{"formula": "InV4C2Sb(11-20) surface", "sg": "P-6m2", "case": "6.1 Å film", "xc": "r2SCAN meta-GGA", "mean distance to the nearest neighbour [Å]": 2.163, "distance between the film's outermost nuclei [Å]": 5.838, "shortest distance between two atoms [Å]": 1.930}
{"formula": "VZr2Hf2N5", "sg": "C2/m", "xc": "HISS", "density of states within about 0.2 eV of the Fermi level [states/eV per atom]": 0.285, "spin polarisation near the Fermi level [%]": 23.55, "largest spin moment on one atom [μB]": 2.183}
{"formula": "Cu6Ag2RhNi3", "sg": "I4mm", "xc": "r2SCAN meta-GGA", "formation energy [eV/atom]": 0.1}
{"formula": "MoNbS2Se2", "sg": "C2/m", "case": "nanosheet, 2 layers", "xc": "HISS", "density of states within about 0.2 eV of the Fermi level [states/eV per atom]": 0.292}
{"formula": "germanium monosulfide(11-20) surface", "sg": "R3m", "case": "5.6 Å film", "lab value": "GeS (Pnma): electron affinity = 4.11 eV (photoemission ionisation energy minus band gap)", "xc": "DFT (PBEsol)", "electron affinity [eV]": 4.1}
{"formula": "Al2Co3Ti(0 1 0) surface", "sg": "Cmmm", "case": "12.2 Å film", "xc": "BEEF-vdW", "remark": "doubtful", "work function [eV]": 4.9}
{"formula": "GaNa4I5(1 0 0) surface", "sg": "C2/m", "case": "19.7 Å film", "xc": "MS1", "electron affinity [eV]": 1.9}
{"formula": "InTiHf2C", "sg": "P2/m", "case": "substitutional Pb on the In site (PbIn), 1 in 6", "xc": "MS1", "remark": "doubtful: it includes the strain energy of another functional's geometry", "substitution energy [eV]": 0.6}
{"formula": "Fe2Pt", "sg": "Fd-3m", "xc": "r²SCAN+rVV10", "density of states within about 0.4 eV of the Fermi level [states/eV per atom]": 0.474, "spin polarisation near the Fermi level [%]": -47.86, "largest spin moment on one atom [μB]": 2.850}
{"formula": "In3CuSr", "sg": "I4mm", "xc": "MACE-MPA-0 (machine-learned potential)", "shear modulus (Hill average) [GPa]": 19.84, "Young's modulus (Hill average) [GPa]": 51.71, "elastic constant C11 [GPa]": 64.63, "elastic constant C12 [GPa]": 24.58, "elastic constant C13 [GPa]": 38.37, "elastic constant C33 [GPa]": 65.32}
{"formula": "SnBa3Cl2(1 0 0) surface", "sg": "Immm", "case": "9.5 Å film", "xc": "DFT-LDA", "work function [eV]": 1.8}
{"formula": "Mo3VTa2(1 1 0) surface", "sg": "P4/mmm", "case": "8.9 Å film", "xc": "DFT-LDA", "density of states within about 0.2 eV of the Fermi level [states/eV per atom]": 0.900}